Simulation summary

Task: estimate the optB88-vdW result for Zr5WN6 (zirconium tungsten nitride) (C2/m, no. 12).
Answer: volume 12 Å³/atom

Task: estimate the DFT (PBEsol) result for Pb7 S4 Se3 (R-3m, no. 166) (R-3m configuration, 29% heteroatomic pairs).
Answer: volume 27 Å³/atom

Task: estimate the PET-OMat-S+D3(BJ) (machine-learned potential) result for Cu2 H2 O1 S1 (Pm, no. 6) (uniaxial [010] strain of -1.6%) (remark: doubtful: it relaxed to a cell whose proportions differ from the given one's by over 8%).
Answer: volume 11 Å³/atom

Q: What does SevenNet-l3i5 (machine-learned potential) give for TaVSe5 (tantalum vanadium selenide) (I4mm, no. 107)?
A: The volume is 40 Å³/atom.

Task: estimate the rSCAN result for WSi (tungsten silicide) (P-6m2, no. 187).
Answer: volume 15 Å³/atom

Task: estimate the DFT-LDA result for NaCrSe2 (sodium chromium selenide) (R-3m, no. 166).
Answer: volume 19 Å³/atom
Experimentally, it has a volume of 20.50 Å³/atom (300 K, diffraction).

Q: What does MACE-MPA-0 (machine-learned potential) give for Fe3Ni3O8 (iron nickel oxide) (Imm2, no. 44) (uniaxial [001] strain of +1.6%)?
A: The volume is 11 Å³/atom.

Task: estimate the DFT-LDA result for WAs (tungsten arsenide) (I4_1md, no. 109).
Answer: volume 16 Å³/atom

Task: estimate the DFT (PBEsol) result for Ba1 Cl1 Hf1 Si1 (R3m, no. 160).
Answer: volume 25 Å³/atom

Task: estimate the DFT (PBE) result for CuMnO2 (P-1) (at 4.5 GPa).
Answer: volume 11 Å³/atom
Experimentally, CuMnO2 (C2/m) at ambient pressure has a volume of 11.38 Å³/atom (diffraction).

Task: estimate the MACE-MPA-0 (machine-learned potential) result for PbZrO3 (lead zirconium oxide) (P4mm, no. 99) (+1.5% biaxial strain parallel to (001)).
Answer: volume 15 Å³/atom
Experimentally, unstrained PbZrO3 (Pbam) has a volume of 14.25 Å³/atom (300 K, diffraction).

Q: What does PET-OMAD-S (machine-learned potential) give for D019 Ti3Sn (P63/mmc) (at 12 GPa)?
A: The volume is 16 Å³/atom.

Task: estimate the PBE+D3 result for As2 O7 Si1 (P6_3/m, no. 176).
Answer: volume 13 Å³/atom

Q: What does rev-vdW-DF2 give for Nb1 Se2 Sn1 Te2 (P2/m, no. 10) (-1.5% biaxial strain parallel to (001))?
A: The volume is 28 Å³/atom.

Task: estimate the DFT (PBE) result for ordered Sn0.25Ge0.25Si0.5O2 (P1, no. 1) (+0.5% biaxial strain parallel to (001)).
Answer: volume 17 Å³/atom

Task: estimate the PET-OMAD-S+D3(BJ) (machine-learned potential) result for S1 Se1 W1 (Cm, no. 8) (+1% biaxial strain parallel to (001)).
Answer: volume 18 Å³/atom

Q: What does SevenNet-l3i5 (machine-learned potential) give for Nb1 O6 Sb2 (Pbca, no. 61)?
A: The volume is 14 Å³/atom.

Q: What does EAM (force field) give for ordered W0.5Mo0.5Co3 (P-6m2, no. 187)?
A: The volume is 12 Å³/atom.

Task: estimate the DFT (PBEsol) result for Ge1 Pd1 Pt1 Si1 (Pmn2_1, no. 31) (uniaxial [001] strain of -1%).
Answer: volume 15 Å³/atom

Q: What does PET-OMat-S (machine-learned potential) give for HFeO2 (P-1)?
A: The volume is 9 Å³/atom.
In the lab, HFeO2 (Cmc21) shows a volume of 9.31 Å³/atom (diffraction).

Task: estimate the MACE-MPA-0 (machine-learned potential) result for TmCo2Si2 (thulium cobalt silicide) (I4/mmm, no. 139).
Answer: volume 14 Å³/atom

Task: estimate the DFT (PBE) result for Ge2 O6 Sn1 (C222, no. 21).
Answer: volume 19 Å³/atom

Task: estimate the DFT (PBE) result for Cu3Si (Fm-3m).
Answer: volume 12 Å³/atom

Q: What does DFT (PBEsol) give for KLaSn2S6 (P4/mmm)?
A: The volume is 24 Å³/atom.

Q: What does DFT (PBEsol) give for MnFeGaAs (P21) (+2.25% biaxial strain in the (010) plane)?
A: The volume is 13 Å³/atom.

Q: What does MS2 give for ZrNiSn half-Heusler?
A: The volume is 19 Å³/atom.
In the lab, it shows a volume of 19.04 Å³/atom (diffraction).

Task: estimate the PET-OMat-S (machine-learned potential) result for FeCoB2 (iron cobalt boride) (P2_1/m, no. 11) (-1.6% biaxial strain parallel to (001)).
Answer: volume 8 Å³/atom

Q: What does MACE-MPA-0 (machine-learned potential) give for C15 LaNi2 (Fd-3m) (+0.5% biaxial strain in the (111) plane)?
A: The volume is 17 Å³/atom.
When unstrained LaNi2 (Fd-3m) is measured, the volume is 16.29 Å³/atom (diffraction).

Task: estimate the PET-OMAD-S+D3(BJ) (machine-learned potential) result for As1 Bi1 Sb6 Se12 (Pm, no. 6) (-1% biaxial strain parallel to (001)).
Answer: volume 24 Å³/atom

Q: What does DFT (PBEsol) give for Ba2PtH6 (barium platinum hydride) (Cmce, no. 64)?
A: The volume is 14 Å³/atom.

Task: estimate the PET-MAD-S 1.6 (machine-learned potential) result for In2GaAl2As5 (R3m).
Answer: volume 25 Å³/atom

Task: estimate the DFT (PBE) result for ordered InP0.5As0.5 (P3m1, no. 156).
Answer: volume 28 Å³/atom